Ti12NiZn3 (P4/mmm, tetragonal) by r2SCAN meta-GGA -> volume 15.8 Å³/atom
RbCeTiSe4 (P2_1/m, monoclinic) by r2SCAN+rVV10 -> volume 30.6 Å³/atom
EuUBr6 (C2/c, monoclinic) by r2SCAN+rVV10 -> volume 37.0 Å³/atom
C9H3F5O2 (P-1, triclinic) by r2SCAN+rVV10 -> volume 10.3 Å³/atom [observed: volume = 10.88 Å³/atom (100 K, diffraction)]
BaZnSn (P-6m2, hexagonal) by r2SCAN meta-GGA -> volume 31.7 Å³/atom [observed: BaZnSn (P63/mmc): volume = 31.37 Å³/atom (diffraction)]
Ra2InZrO6 (Fm-3m, cubic) by r2SCAN meta-GGA -> volume 15.6 Å³/atom
Na3TaSe3S (R3m, rhombohedral) by r2SCAN+rVV10 -> volume 42.9 Å³/atom
Ra3Ta2VO9 (P-3m1, trigonal) by r2SCAN+U -> volume 14.3 Å³/atom